LiMg7GeV15O32 (R3, No. 146) | r2SCAN+U | computed band gap: 1.27 eV
BeAl2O4 (Pnma), interstitial F | r2SCAN, against HSE06's band edges | donor ionization energy: 4.96 eV | EA − EV: 3.36 eV | trap depth of the deepest defect level, relative to the nearest band edge: 3.36 eV
Sn6Nb5S16 (Cm, No. 8) | r2SCAN+rVV10 | computed band gap: 0.00 eV
AlB2-type yttrium diboride | r2SCAN | shear modulus: 158 GPa | modulus of elasticity in tension: 360 GPa
MnSc5Nb6O24 (P-1, No. 2) | r2SCAN | compression modulus: 180 GPa
LiCuZnSiS4 (I-4, No. 82), (100) facet, slab: large | the study of adsorption in HSE06+D4 (starting from r2SCAN's structures) | CO adsorption energy (HSE06+D4): -0.60 eV
NaNbO3 (R3c) | r2SCAN+rVV10 | theoretical density: 4.60 g/cm3 | decomposition energy (negative if stable): -51 meV per atom | cohesive energy (E_coh): 6.07 eV per atom; vs experiment: NaNbO3 (Pbcm): density = 4.57 g/cm³ (theoretical (X-ray) density)
RbScTe2 (P63/mmc, No. 194) | the study of doping limits (r2SCAN+rVV10, against HSE06's band edges) | n-type Fermi-level pinning position below the conduction band edge: -0.63 eV | E_pin(p-type) − E_VBM: -0.78 eV
CdGeI4 (P-3m1, No. 164), H_i defect | the study of a defect (r2SCAN+rVV10, against HSE06's band edges) | E_f(defect) at EF = (EV + EC)/2 for the most favorable chemical potentials: 1.72 eV
Ca2RuO4 (Pbca) | r2SCAN | net magnetic moment μ: 0.00 μB/atom
Rh11PdIn20Ga4Te4 (Amm2), (100) surface | r2SCAN | WF: 4.16 eV
Mn4Ni7Si6 (Im-3m, No. 229) | r2SCAN | net magnetic moment μ: 0.00 μB/atom
Rb3Bi2ScO6 (P-3m1, No. 164) | r2SCAN | net magnetic moment μ: 0.00 μB/atom
polycarbon monofluoride (CF) (P-3m1, No. 164) | r2SCAN+rVV10 | compression modulus: 90 GPa
trinickel diarsenide (Ni3As2) (Pnma, No. 62) | PBEsol | average volume per atom: 12.8 Å³/atom
elpasolite Cs2NaLuCl6 (Fm-3m) | r2SCAN+rVV10 | computed band gap: 5.94 eV
Zr2FeNiSb2 (I-42d, No. 122) | HSE06 | computed direct gap Eg^dir: 1.55 eV | computed Eg^SOC: 0.91 eV
Ca3Pr4C2Br10 (C2/m, No. 12) | r2SCAN+rVV10 | theoretical density: 4.45 g/cm3 | decomposition energy (negative if stable): 148 meV per atom
Ni7Al2O10 (Pmma, No. 51) | r2SCAN+U | net magnetic moment μ: 0.00 μB/atom
Na4MgCl6 (R-3c) | r2SCAN | net magnetic moment μ: 0.00 μB/atom
CsSc3Zr4N8 (P3m1, No. 156) | r2SCAN+rVV10 | formation energy: -1.92 eV per atom
Ti2Ge (P-62m, No. 189) | r2SCAN | net magnetic moment μ: 0.00 μB/atom
HgMo2Te4 (P-3m1, No. 164) | the study of doping limits (r2SCAN+rVV10, against HSE06's band edges) | n-type Fermi-level pinning position below the conduction band edge: -0.92 eV
NiCuBi (Fm-3m), (111) surface | r2SCAN | r2SCAN E_ads(H2, molecular): -0.39 eV
W3Si4 (I4/mmm, No. 139) | r2SCAN | average volume per atom: 13.7 Å³/atom
Ge2TeSe (Pmc21) | r2SCAN+rVV10 | compression modulus: 27 GPa; vs experiment: Ge2TeSe (alloy, R3m): bulk modulus = 43 GPa (synchrotron powder XRD in a diamond anvil cell)
Ga2AlN3 (Imm2) | HSE06 | computed direct gap Eg^dir: 3.77 eV | computed Eg^SOC: 3.77 eV | theoretical density: 5.23 g/cm3 | decomposition energy (negative if stable): 15 meV per atom; vs experiment: Ga2AlN3 (alloy, P63mc): band gap = 4.09 eV (film, photoluminescence peak)
Y8AlSi2O16(AsO4) (P1, No. 1) | r2SCAN | formation energy: -3.46 eV per atom
Sr24B7N23 (P4mm, No. 99) | r2SCAN | formation energy: -1.04 eV per atom
Ni6ZnSnN2 (P4/mmm) | r2SCAN | net magnetic moment μ: 0.00 μB/atom
TaW2Al (P4/nmm, No. 129) | r2SCAN | compression modulus: 215 GPa
aluminium oxide (Al2O3) (P63/mmc, No. 194), (10-12) facet | r2SCAN (remark: may be polar) | specific surface energy: 4.47 J/m2; vs experiment: Al2O3 (phase not stated): mean surface energy = 0.905 J/m² (face)